Computed values

Calculations on YAu₃ (space group Pmmn, No. 59) with DFT-r2SCAN yield a mass density of 14.23 g/cc, an energy relative to the most stable decomposition products of -27 meV/atom, a cohesive energy Ec of 4.36 eV per atom and a density of states at the Fermi level of 0.32 per eV per atom.

With the Boltzmann equation for a metal (on r2SCAN's electron-phonon coupling, with PBEsol's spin-orbit correction), we obtain for inverse perovskite Ca₃TlN an electron MFP at room temperature (r²SCAN, incl. SOC correction if any) of 4.9 nm, a r2SCAN electron-phonon resistivity at room temperature, SOC-corrected where applicable of 47.93 uOhm cm, a 300 K resistivity of 8-nm-wide square nanowires from r2SCAN, corrected for spin-orbit interaction where applicable of 60.9 uOhm cm, a Drude relaxation time at room temperature (r2SCAN, with any spin-orbit correction) of 11.3 fs, an electrical resistivity anisotropy ratio (max/min) of 1.00 and a phonon-limited electrical resistivity at room temperature in the lowest-resistivity direction of 47.93 uOhm cm.

Calculations on Ca₃AlAs₃ (space group Pnma, No. 62) with DFT-r2SCAN yield a bulk elastic modulus of 50 GPa.

Calculations on MnBrF (space group Pmmn, No. 59) with DFT-r2SCAN yield a V/N of 21.4 Å^3/atom.

With r2SCAN+rVV10, we obtain for SrGeOSe₂ (space group P2₁2₁2₁, No. 19) a formation enthalpy of -1.66 eV per atom.

With DFT-r2SCAN, we obtain for Sr3Ga2O6 (space group Cmc21) a net spin moment of 0.00 μ_B/atom.

Calculations on MgHgTe₂ (space group R3m, No. 160) with DFT-r2SCAN yield a V/N of 34.7 Å^3/atom.

With DFT-HSE06, we obtain for LiBaP (space group P6₃/mmc, No. 194) a V/N of 25.4 Å^3/atom.

With DFT-r2SCAN, we obtain for the (10-1) surface of ScAl3N4 (space group Cm) an E_surf of 1.94 J m-2.

With DD-r2SCANH with spin-orbit coupling, we obtain for dicesium trisulfide (Cs₂S₃) (space group Cmc2₁, No. 36) an Eg^dir − Eg (DD-r2SCANH) of 0.06 eV.

Calculations on hexagonal tungsten disilicide (space group P6₂22, No. 180) with DFT-r2SCAN yield a V/N of 13.3 Å^3/atom. Measurements on WSi2 (I4/mmm) find a volume of 13.48 Å³/atom (diffraction).

Calculations on Ag₂ZnSnTe₄ (space group I-4, No. 82) with r2SCAN+rVV10 yield a r2SCAN phonon thermal conductivity in the a direction at room temperature from Boltzmann transport theory of 1.48 W/m·K, a BTE-calculated b-direction phonon thermal conductivity κph at room temperature in r2SCAN of 1.48 W/m·K, a r2SCAN BTE lattice thermal conductivity along c at room temperature of 1.41 W/m·K, a phonon mean free path at 50% cumulative lattice thermal conductivity at room temperature (BTE, r2SCAN) of 63.4 nm, a mean κ_lat at room temperature with no phonon–isotope scattering (r2SCAN phonon BTE) of 1.46 W/m·K and a 4ph scattering rate Γ_4ph normalised by the total rate for heat-carrying modes at room temperature (BTE with r2SCAN force constants) of 30.0 %.

Calculations on ThNiSn (space group F-43m, No. 216) with DFT-r2SCAN yield a highest principal lattice thermal conductivity (LTC) at room temperature from an r2SCAN phonon BTE calculation of 6.58 W/m·K.

With r2SCAN+rVV10, we obtain for AuGaTeS (space group Cc, No. 9) a bulk elastic modulus of 33 GPa.

With r2SCAN+rVV10, we obtain for Bi₃SbS₆ (space group P2₁/m, No. 11) an elastic shear modulus of 17 GPa and a Young modulus of 44 GPa.

Calculations on Pd₅BiAs (space group P4/mmm, No. 123) with DFT-r2SCAN yield a bulk elastic modulus of 140 GPa.